DFT results

| Compound | Symmetry | System | experiment | Functional | Remark | Result |
|---|---|---|---|---|---|---|
| trigonal Au<sub>2</sub>Pt | P-3m1, trigonal | (0001) surface, 14.1 Å thick film | - | r2SCAN | - | surface energy γ 0.95 J m-2 |
| orthorhombic BiIn<sub>2</sub>Pd<sub>8</sub> | Cmmm, orthorhombic | Cd replacing In (Cd<sub>In</sub>), substituted fraction x = 1/6 | - | PET-MAD-S 1.6 (machine-learned potential) | - | energy of substitution 0.69 eV |
| cotunnite-type calcium fluoride | - | Ba replacing Ca (Ba<sub>Ca</sub>), substituted fraction x = 1/8 | - | optB88-vdW | doubtful: it includes the strain energy of another functional's geometry | energy of substitution 0.68 eV |
| Cd2Zn2S3Se | R3m | (11-20) surface, 10.0 Å film | - | LDA | - | electron affinity (EA) 4.17 eV |
| monoclinic AsGa<sub>6</sub>P<sub>4</sub>Sb | Pm, monoclinic | neutral vacant P site (Va<sub>P</sub>) (site 2 of 4), 24 atoms/cell | - | HSE06 | - | theoretical energy gap between occupied and unoccupied states 0.000 eV |
| rhombohedral Bi<sub>3</sub>Ga<sub>4</sub>S<sub>8</sub>Sb | R-3m, rhombohedral | - | - | r2SCAN | - | mixing energy relative to GaBiS<sub>2</sub> and GaSbS<sub>2</sub> in the R-3m structure 1.905 meV atom⁻¹ |
| ilmenite-type magnesium metagermanate | R-3, rhombohedral | - | MgGeO3 (Pbca): optical gap 5.68 eV (polycrystal, 295 K, diffuse reflectance) | LDA | - | theoretical largest eigenvalue gap in the neighborhood of the Fermi level 3.992 eV; theoretical energy gap between occupied and unoccupied states 3.992 eV |
| CoH6KRb2 | Fm-3m, #225 | substitutional calcium impurity at the rubidium site, 1 of 8 replaced | - | HSE06 | doubtful: it includes the strain energy of another functional's geometry | energy of substitution 1.03 eV |